DFT results

crystal & symmetry & functional & volume [Å³ per atom] & experiment \\
\hline
monoclinic AgTa$_{3}$O$_{8}$ & P2$_{1}$/c & DFT-r2SCAN & 12.5 & - \\
monoclinic GdNi$_{2}$O$_{4}$ & C2/c & r²SCAN+U & 11.1 & - \\
Y3Pd3Ga8 & C2/m & DFT-r2SCAN & 18.1 & - \\
hexagonal NbCrP & P-62m & DFT-r2SCAN & 13.7 & - \\
Ba3OsO6 & P-1 & DFT-r2SCAN & 16.8 & - \\
tetragonal SrRhSn$_{5}$ & P4/mmm & DFT-r2SCAN & 25.2 & - \\
hexagonal BaCuP & P6$_{3}$/mmc & DFT-r2SCAN & 23.3 & - \\
triclinic C$_{15}$H$_{15}$ClN$_{2}$O$_{3}$ & P-1 & r²SCAN+rVV10 & 9.5 & - \\
RbTlB2Cl8 & P-3 & r²SCAN+rVV10 & 26.6 & - \\
monoclinic Y$_{5}$Ru & C2/m & DFT-r2SCAN & 28.9 & - \\
tetragonal AuSnBi$_{2}$ & P4/nmm & r²SCAN+rVV10 & 28.5 & - \\
monoclinic C$_{14}$H$_{19}$NO$_{2}$ & P2$_{1}$ & r²SCAN+rVV10 & 8.7 & - \\
C54 titanium digermanide & - & DFT-r2SCAN & 15.8 & volume = 15.97 Å³/atom (diffraction) \\
tetragonal NiPdP & P4/nmm & DFT-r2SCAN & 12.8 & - \\
cubic La$_{4}$PdIn & F-43m & DFT-r2SCAN & 31.4 & - \\
monoclinic V$_{3}$WCr & C2/m & DFT-r2SCAN & 13.3 & - \\